First-principles data

ordered Ba0.5Ca0.5GaBi (P2/m) (+1.2% axial strain in the [100] direction) was studied in DFT-PBEsol, where its maximum distance from Ba to its first-shell neighbors equals 3.723 Å and its strain averaged over the two transverse directions equals -0.220 %. Within DFT-PBEsol, ordered W0.5Mo0.5S2 (P-6m2) is found to have a calculated band gap of 0.8 eV. Experimentally, W0.5Mo0.5S2 (alloy, P63/mmc) has a band gap of 1.4 eV (photoluminescence at ambient conditions). Within DFT-PBE, GeSi2N4 (P21/m) is found to have a shortest Si nearest-neighbour distance of 1.740 Å and a maximum distance from Si to its first-shell neighbors of 1.762 Å. Within PBE+D3(BJ), BiSbS3 (Cm) is found to have an average distance from the S site to its first coordination shell of 2.809 Å. Within DFT-PBEsol, CsKHCl (P4mm) (-1.2% axial strain in the [001] direction) is found to have a strain averaged over the two transverse directions of 0.228 %. Within PET-MAD-S 1.6 (machine-learned potential), ordered Cd0.5Hg0.5S (P3m1) is found to have a lowest q = 0 optical phonon frequency ν_opt (minus sign if imaginary) of 29.23 1/cm. Within DFT-PBE, ordered Sn0.5Ge0.5O2 (Cmmm) (ε_biax = +1.5% in the (010) plane) is found to have a calculated minimum direct band gap of 0.261 eV. ordered InP0.75As0.25 (Cm) (ε_biax = +0.5% in the (010) plane) was studied in DFT-PBEsol, where its unit cell dimension a equals 13.98 Å, its b lattice parameter equals 4.181 Å, its c-axis length equals 7.297 Å, its crystal density equals 4.960 g/cm3, its mean NN distance equals 2.561 Å and its shortest In nearest-neighbour distance equals 2.545 Å. Within DFT-PBE, Ba2AsTaO6 (Fm-3m) is found to have an average volume per atom of 15 Å3/atom. Within DFT-PBE, cubic perovskite cesium lead fluoride (ε_biax = -0.75% in the (001) plane) is found to have a strain energy per atom of 1.145 meV per atom and an average in-plane stress (tensile positive) of -0.712 GPa. Within DFT-r2SCAN, cubic Rb3Bi (Fm-3m) (+0.8% uniaxial strain along [110]) is found to have a calculated band gap of 0.5 eV. Within PET-OMat-S (machine-learned potential), ruthenium molybdenum sulfide (RuMoS5) (I4mm) is found to have an average volume per atom of 31 Å3/atom. HfZrN2 (P-6m2) (+2.25% biaxial strain in the (10-10) plane) was studied in vdW-DF-C09, where its average DOS within approximately ±0.2 eV of the Fermi level equals 0.287 states/eV per atom, its strain energy per atom equals 20.50 meV per atom and its average in-plane stress (tensile positive) equals 11.83 GPa. Within DFT (LDA), silver chromium diselenide (R3m) is found to have a net magnetic moment μ of 0.8 μ_B/atom. In experiments on it, the saturation moment per atom is 0.7 μB (hexagonal delafossite-type, polar R3m, single crystal, in a saturating field, pulsed-field magnetization). hexagonal nickel selenide (P63/mmc) was studied in DFT-r2SCAN (remark: without LO-TO splitting), where its top zone-centre optical mode equals 212 1/cm. B2 nickel monoaluminide (Pm-3m) was studied in CHGNet 0.3.0 (machine-learned potential), where its polycrystalline longitudinal elastic wave velocity vl equals 5.655 km s⁻¹, its transverse acoustic velocity vT in polycrystalline form equals 1.951 km s⁻¹ and its Debye temperature (elastic) equals 288.3 K.